First-principles data

NbMoAl10 [No. 148], neutral molybdenum-on-niobium antisite (MoNb), 48-atom simulation cell by PBE => density of states within about 0.4 eV of the Fermi level 0.228 states/eV per atom
trigonal Se [P3121], neutral H interstitial, under +3% of biaxial strain in the (0001) plane, 27-atom cell by LDA => calculated widest gap near the Fermi level 0.296 eV, calculated gap between filled and empty levels 0.000 eV; vs measured: undoped Se (P3121): band gap 1.8 eV (298 K)
(10-10) WTiN2 surface [No. 164], t_film = 9.8 Å by PBE => density of states within about 0.2 eV of the Fermi level 0.370 states/eV per atom
(001) orthorhombic indium monosulfide surface, t_film = 5.9 Å by PBEsol => ionization energy 5.49 eV
HfZrH4 [No. 74], neutral hydrogen vacancy (VH) (next to 6 H, 3 Hf and 1 Zr), 24-atom host supercell, chemical potentials taken from the elemental phases by LDA (remark: doubtful: it includes the strain energy of another functional's geometry) => formation energy 1.28 eV
K2S3 [Cmc21] by PBEsol => lattice constant a 7.167 Å, lattice constant b 10.01 Å, lattice constant c 7.294 Å, density 2.214 g/cm³, mean distance to the nearest neighbour 2.505 Å, shortest distance between two atoms 2.093 Å; vs measured: a = 7.309, b = 9.914, c = 7.473 Å (diffraction, on the paper's own axes), density 2.102 g/cm³
Ti2ZnSi [Pmmm], (110) surface, 8.9 Å film by LDA => density of states within about 0.2 eV of the Fermi level 1.028 states/eV per atom
In2SeS [No. 156], isolated sheet, 3L by PET-MAD-S 1.6+D3(BJ) (machine-learned potential) => cleavage energy 0.30 J/m2
Cs4Au6S5 [P31m], neutral Cs interstitial, 30-atom cell by PBEsol => largest shift of a host atom 1.449 Å
SrHfTaNbO8 [No. 8] by PBEsol (remark: doubtful: the cell and its end members may not have kept one structure) => energy of mixing from SrHfTa2O8 and SrHfNb2O8 in the Cm structure -0.425 meV/atom
GaAlNAs [No. 156] by PBE => density of states within about 0.4 eV of the Fermi level 0.086 states/eV per atom
Hf3ZrS5Se3 [No. 8], vanadium incorporated on the hafnium sublattice (next to 4 S and 2 Se), 1 out of 6 by r2SCAN+D3(BJ) => net spin moment of the cell 1 μB, largest spin moment on one atom 1.268 μB
Co3NiO6 [R3] by PBEsol => net magnetic moment 0.10 μB/atom
Ta2O5 [Cmmm], neutral O vacancy (site 2 of 3), 28-atom cell by PBEsol (remark: doubtful: the moment doesn't fit the electron count, so bands are partly filled on this k-mesh) => net spin moment of the cell 1.189 μB, largest spin moment on one atom 0.257 μB
(0001) ε-indium(III) sulfide surface, t_film = 5.8 Å by LDA => mean distance to the nearest neighbour 2.428 Å, distance between the film's outermost nuclei 3.158 Å, shortest distance between two atoms 2.384 Å
europium digermanide [No. 191] by PBE => formation energy -0.53 eV/atom
CdPtF6 [R-3], neutral F vacancy, 32-atom cell, from the pure elements by PBEsol => formation energy 3.49 eV
Ge3Si2C [No. 156], arsenic incorporated on the germanium sublattice (AsGe) (next to 3 Ge and 1 Si), 1 out of 12 by PBEsol => lattice constant a 3.725 Å, lattice constant c 9.163 Å, mean distance from the doped site to its 4 nearest neighbours 2.414 Å, change in volume per atom 0.281 %
ScGaO3 [No. 12] by PBEsol => lattice constant a 12.80 Å, lattice constant b 3.165 Å, lattice constant c 5.941 Å, density 4.595 g/cm³, mean distance to the nearest neighbour 1.889 Å, β of the conventional cell 102.3 °
IrO2 [P42/mnm], (100) surface, 11.4 Å film by PET-OMat-S (machine-learned potential) => surface energy 1.83 J/m2
(110) Sn2GeSi surface [No. 12], slab thickness 18.3 Å, H-passivated by revPBE => ionization energy 4.34 eV
NaLiSe [No. 216] by SevenNet-l3i5 (machine-learned potential) => bulk modulus 26 GPa
(11-20) CoAg surface [No. 187], t_film = 8.1 Å by LDA => work function 4.53 eV
ZrTa2C3 [No. 164], neutral carbon vacancy (VC) (next to 3 Ta and 3 Zr), 24-atom simulation cell by r2SCAN => density of states within about 0.4 eV of the Fermi level 0.295 states/eV per atom